DFT results

The (100) surface of CsRbGa2S4 (C2) (10.6 Å film) was studied in PBE+D4, where its computed lowest direct bandgap equals 2.341 eV.
a (010)-oriented Ga2AlSb3 surface (#44) (19.5 Å thick film) was studied in HSE06@PBE, where its computed lowest direct bandgap equals 1.508 eV.
cristobalite silica (#92) was studied in HSE06 hybrid DFT, where its computed lowest direct bandgap equals 7.562 eV. In experiments on SiO2 (P42/mnm), the optical gap is 8.75 eV (single crystal, 290 K, optical absorption threshold).
Within HSE06@PBE, Cd2SeTe (P3m1) is found to have a computed lowest direct bandgap of 0.876 eV.
Within HSE06@PBE, a (10-10)-oriented WZ aluminum arsenide surface (3.5 Å thick film) is found to have a computed lowest direct bandgap of 3.111 eV. In the lab, bulk AlAs (zinc blende, F-43m) shows a smallest direct gap of 3.03 eV (300 K).
A (0001) thin film of AgCu3O2 (≈12-Å-thick layer with the outermost O substituted by Se, indices in the ordered crystal's lattice basis) was studied in DFT (PBE), where its computed lowest direct bandgap equals 0.961 eV.
A 2D slab of Bi2Te2Se (#166) (3 monolayers) was studied in PBE+D3(BJ), where its computed lowest direct bandgap equals 0.369 eV. When bulk Bi2Te2Se (kawazulite, rhombohedral tetradymite-type, R-3m) is measured, the band gap is 0.3 eV (single crystal, 295 K, infrared reflectance with Kramers-Kronig analysis).
A 2D slab of 3R-molybdenum disulfide (#160) (4 monolayers) was studied in DFT-LDA, where its computed lowest direct bandgap equals 1.553 eV.
Within HSE06 hybrid DFT, HgZnSe2 (P3m1) is found to have a computed lowest direct bandgap of 0.819 eV.
ordered MoS0.5Se1.5 (#8) was studied in HSE06@PBE, where its computed lowest direct bandgap equals 1.703 eV.
Within HSE06 hybrid DFT, a (010)-oriented Ga3AlN3P surface (#8) (8.3 Å thick film) is found to have a computed lowest direct bandgap of 2.296 eV.
Within DFT (PBE), a (11-20)-oriented CaAl2PbSi surface (#156) (4.3 Å thick film) is found to have a computed lowest direct bandgap of 0.773 eV.